{"compound": "SnO", "space_group": "Pmn21", "system": "+1.2% biaxial strain in the (010) plane", "method": "rVV10", "atomic volume [Å3/atom]": 20.1, "experiment": "unstrained SnO (P4/nmm): volume = 17.48 Å³/atom (diffraction)"}
{"compound": "ZrSiO4", "space_group": "P321", "method": "DFT-r2SCAN", "ρ_calc [g/cm³]": 2.504, "mean NN distance [Å]": 1.755, "lattice parameter a [Å]": 5.309, "unit-cell parameter c [Å]": 9.958, "average Zr-site bond length (4 nearest neighbors) [Å]": 1.954, "experiment": "ZrSiO4 (zircon, I41/amd): density = 4.7 g/cm³ (298 K)"}
{"compound": "monteponite (CdO)", "method": "r2SCAN+rVV10", "atomic volume [Å3/atom]": 13.0, "experiment": "volume = 12.94 Å³/atom (diffraction)"}
{"compound": "magnesium vanadium oxide (MgV2O6)", "space_group": "C2/m", "system": "pressure: 8 GPa", "method": "DFT-PBEsol", "static dielectric constant": 20.6}
{"compound": "Zn3SSeTe", "space_group": "Cm", "system": "-2.4% uniaxial strain along [010], other dimensions held", "method": "revPBE+D3(BJ)", "strain energy per atom [meV/atom]": 4.317, "uniaxial stress σ (positive in tension) [GPa]": -2.537}
{"compound": "magnesium cadmium zinc telluride (MgCd2ZnTe4)", "space_group": "Pm", "system": "pressure: 3 GPa", "method": "DFT-r2SCAN", "atomic volume [Å3/atom]": 31.1}
{"compound": "copper iron oxide (Cu2Fe2O3)", "space_group": "I41/amd", "method": "DFT-r2SCAN", "calculated band gap on the k-point mesh, which may exceed the true gap (0 if below 0.1 eV) [eV]": 0.54}
{"compound": "alpha-quartz SiO2", "space_group": "P3221", "system": "+3% strain along [0001], no Poisson relaxation", "method": "PW91", "calculated lowest direct band-gap energy E_dir [eV]": 5.803, "experiment": "unstrained SiO2 (P42/mnm): optical gap = 8.75 eV (single crystal, 290 K, optical absorption threshold)"}